Computed values

NaCl-type TlBr (under uniaxial strain of +1.2% in the [001] direction) was studied in HSE06@PBE, where its calculated lowest direct band-gap energy E_dir equals 2.541 eV. When unstrained TlBr (Pm-3m) is measured, the smallest direct gap is 3.02 eV.
zincblende ZnO (biaxial ε∥ = -4.5%, (110) plane) was studied in DFT-LDA, where its calculated lowest direct band-gap energy E_dir equals 0.904 eV. Experiment gives unstrained ZnO (zinc blende, F-43m) a band gap of 3.27 eV.
Within rev-vdW-DF2, SnTe in P63/mmc is found to have a calculated lowest direct band-gap energy E_dir of 0.447 eV. When SnTe (NaCl type, Fm-3m) is measured, the band gap is 0.18 eV (at L).
Within LAK, hexagonal ordered In₀.₅Ga₀.₅Se in P-6m2, hexagonal is found to have a calculated lowest direct band-gap energy E_dir of 1.272 eV.
monoclinic AlTaN₂O in C2/m, monoclinic (biaxial ε∥ = +2.4%, (001) plane) was studied in HSE06@PBE, where its calculated lowest direct band-gap energy E_dir equals 2.783 eV.
Within GW (G0W0 from PBEsol), monoclinic ordered In₀.₂₅Al₀.₇₅N in Pm, monoclinic is found to have a calculated lowest direct band-gap energy E_dir of 3.220 eV.
Within rSCAN, 4H-ZnS (+1.6% (0001) biaxial strain, out-of-plane dimension fixed) is found to have a calculated lowest direct band-gap energy E_dir of 2.650 eV. As measured, unstrained ZnS (4H, P63mc) has a band gap of 3.85 eV.
Within DFT (r2SCAN), CsSnIBr2 in P4/mmm (+2% uniaxial strain along [110], other dimensions held) is found to have a calculated lowest direct band-gap energy E_dir of 0.613 eV. In the lab, unstrained CsSnIBr2 (alloy, Pm-3m) shows a band gap of 1.65 eV (optical absorption onset).
YScAl2N4 in Pmm2 (-3% biaxial strain in the (001) plane) was studied in DFT-LDA, where its calculated lowest direct band-gap energy E_dir equals 0.518 eV.
monoclinic ordered InTe₀.₂₅Se₀.₂₅S₀.₅ in Pm, monoclinic (biaxial ε∥ = -2.25%, (001) plane) was studied in HSE06@PBE, where its calculated lowest direct band-gap energy E_dir equals 1.843 eV.
A sheet of ZrSe2 was studied in DFT (PBEsol), where its calculated lowest direct band-gap energy E_dir equals 1.062 eV.
tetragonal Sc₂TaVO₈ in I-4, tetragonal (biaxial ε∥ = -2%, (001) plane) was studied in B3LYP, where its calculated lowest direct band-gap energy E_dir equals 4.428 eV.
antifluorite K₂Te was studied in PBEsol+SOC, where its calculated lowest direct band-gap energy E_dir equals 1.894 eV.
orthorhombic ordered Mg₀.₂Cd₀.₄Zn₀.₄Te in Imm2, orthorhombic (biaxial ε∥ = -2%, (001) plane) was studied in DFT-LDA, where its calculated lowest direct band-gap energy E_dir equals 1.059 eV.
Within DFT-LDA, Ga6InAlN8 in P-42m (on the lattice of Sc6InAlN8) is found to have a calculated lowest direct band-gap energy E_dir of 0.580 eV.
Within r2SCANh, Bi4AsO4I in C2/m (-1.5% uniaxial strain along [001]) is found to have a calculated lowest direct band-gap energy E_dir of 1.064 eV.